Li₃Bi₃Se₂S₄ (space group C2/m) | r2SCAN, of the electrons alone | refr. index: 3.533 | refractive index anisotropy (Δn): 0.827
Cs₂MnGeCl₆ (space group Amm2) | r2SCAN+rVV10 | E_form: -1.8 eV atom⁻¹
NaSn₂Br₅ (space group C2/c) | r2SCAN+rVV10 (remark: without LO-TO splitting) | highest Γ-point phonon frequency: 186 cm^-1
cubic Sr₂Si (space group Fm3̄m) | r²SCAN | E_form: -0.5 eV atom⁻¹; vs experimental value: Sr2Si (Pnma): formation enthalpy = -119.1 kJ/mol (powder, 298 K, Knudsen effusion mass spectrometry and weight loss)
ThAsBr (space group Pmmn) | r2SCAN+rVV10 (remark: or more) | hole effective mass in the heaviest direction: 50 m₀
CrB-type HfAl (space group Cmcm) | PBEsol | intrinsic coherence length ξ_0: 920 nm | λ⟨ω²⟩: 139 meV² | intrinsic London penetration depth: 51 nm | Allen–Dynes logarithmic average frequency: 12.8 meV
RbGaBr₄ (space group Pnma) | r2SCAN+rVV10 | average volume per atom: 35 Å3/atom
RbKI₂Br₄ (space group P2/m) | HSE06 | calculated E_g: 2.7 eV
CaCuSi (space group P6₃/mmc) | r2SCAN+rVV10, for the best-conducting or the mean polarisation | lowest plasmon excitation energy (polarization-averaged or polarized along the best-conducting direction): 3.40 eV
UO₂F₂ (space group R3̄m) | the Bethe-Salpeter equation (on r2SCAN's bands) | total oscillator strength of the first bright excitonic transition: 1.14 per nm³ | exciton singlet–triplet splitting: 675.8 meV | BSE binding energy of the lowest singlet exciton: 3.732 eV | energy of the first bright exciton relative to the lowest singlet exciton: 2045 meV
CaRhIn (space group Pnma) | r²SCAN | E_form: -0.6 eV atom⁻¹
ThPd₃ (space group Pm3̄m) | r²SCAN | ħω_p (minimum over directions): 1.98 eV | maximum plasma frequency over all directions: 1.98 eV | square root of the Fermi-surface average of v_F²: 2.53 10⁵ m/s | ρ × λ: 48.9 10⁻¹⁶ Ω m² | resistivity–mean free path product along the most favorable axis: 48.9 10⁻¹⁶ Ω m² | highest ρλ among the transport axes: 48.9 10⁻¹⁶ Ω m²
PbHg₂F₆ (space group Immm) | r²SCAN | minimum optical vibrational frequency: 60 cm^-1 | negative-permittivity bandwidth in the 30–330 cm⁻¹ range: 141 cm^-1
Ba₃Ga₃SbSi₂O₁₄ (space group P321) | r²SCAN | E_form: -2.7 eV atom⁻¹
LaYCd₄ (space group Pmmm) | r²SCAN (remark: the magnetic order is undecided) | magnetic moment per atom: 0.0 Bohr magnetons per atom
ZnGa2S4 (space group P-42m) | r²SCAN | average volume per atom: 21 Å3/atom